{"formula": "Ni3Mn2V4O18", "sg": "P-1, no. 2", "xc": "PBE+U", "ΔEf [eV per atom]": -1.83}
{"formula": "WMoO6", "sg": "P4mm", "case": "at 3 GPa", "xc": "SevenNet-0 (machine-learned potential)", "remark": "without LO-TO splitting", "ω_max(Γ) [cm⁻¹]": 941}
{"formula": "CdHgZn2S4", "sg": "P3m1", "case": "+3% biaxial strain in the (0001) plane, other dimensions held", "xc": "Stillinger-Weber (force field)", "strain energy Es [meV atom⁻¹]": 23.10, "average in-plane stress (σxx + σyy)/2 (tensile > 0) [GPa]": 5.245}
{"formula": "rock-salt cerium monotelluride", "case": "+1.5% biaxial strain in the (001) plane", "xc": "r2SCAN meta-GGA", "DOS near EF (about ±0.2 eV) [states/eV per atom]": 1.599, "average vF [10⁵ m/s]": 2.373, "electron spin polarization in an energy window around EF [%]": 65.67, "maximum spin magnetic moment on a single atom [μ_B]": 1.087, "experiment": "unstrained CeTe (Fm-3m): ordered moment 0.3 μB (for Ce)"}
{"formula": "ordered Hg0.5Zn0.5Se", "sg": "R3m, no. 160", "xc": "DFT (PBE)", "mean atomic volume [Å3/atom]": 27.5}
{"formula": "BiCuO2", "sg": "P3m1, no. 156", "case": "at 4 GPa", "xc": "mBJ", "effective mass of electrons [m_e]": 3.20}
{"formula": "monoclinic hafnium oxide", "case": "at 2.5 GPa", "xc": "HSE06@PBE", "calculated band gap Eg [eV]": 5.91, "experiment": "HfO2 (P21/c) at ambient pressure: band gap 5.9 eV"}
{"formula": "rock-salt tin monosulfide", "sg": "Fm-3m, no. 225", "xc": "HSE06 hybrid DFT", "remark": "doubtful: the k-points may have missed a band edge, or a crossing of bands", "calculated Eg (direct) [eV]": 0.295, "experiment": "SnS (orthorhombic puckered-layer (Pmcn), Pnma): smallest direct gap 1.28 eV (300 K, polarized reflection/transmission)"}
{"formula": "GaIn2AsSb2", "sg": "P3m1, no. 156", "xc": "optB88-vdW", "lowest q = 0 optical phonon frequency ν_opt (minus sign if imaginary) [cm⁻¹]": 31.05}
{"formula": "monoclinic lithium metaborate", "case": "-1.5% biaxial strain in the (001) plane", "xc": "HSE06@PBE", "calculated band gap Eg [eV]": 7.34, "experiment": "unstrained LiBO2 (P21/c): optical gap 7.56 eV (vacuum-UV transmission cutoff)"}
{"formula": "Tl3Mg2As3", "sg": "P4mm, no. 99", "xc": "DFT-LDA", "mean atomic volume [Å3/atom]": 22.7}
{"formula": "Co2MoHfSi2", "sg": "Pmc21, no. 26", "case": "+1.5% biaxial strain in the (001) plane", "xc": "DFT (PBE)", "longest Si–X distance (X = first-shell neighbor) [Å]": 2.736, "strain perpendicular to the (001) plane [%]": -1.206}
{"formula": "Fe2KS6", "sg": "Fd-3m, no. 227", "case": "at 4 GPa", "xc": "MACE-MPA-0 (machine-learned potential)", "remark": "not the ground state", "mean atomic volume [Å3/atom]": 18.9}
{"formula": "LiCo4PBi2", "sg": "P4/mmm, no. 123", "xc": "PET-OMat-S (machine-learned potential)", "lowest q = 0 optical phonon frequency ν_opt (minus sign if imaginary) [cm⁻¹]": -85.15}
{"formula": "Al3MgB8", "sg": "Pmmm, no. 47", "xc": "DFT (PBEsol)", "remark": "doubtful", "DOS near EF (about ±0.4 eV) [states/eV per atom]": 0.105}
{"formula": "Ruddlesden–Popper Mn2Ca3O7", "sg": "Cmc21, no. 36", "case": "+3% uniaxial strain along [001]", "xc": "PET-OMat-S (machine-learned potential)", "mean atomic volume [Å3/atom]": 11.8, "experiment": "unstrained Mn2Ca3O7 (Cmc21): volume 11.10 Å³/atom (298 K, diffraction)"}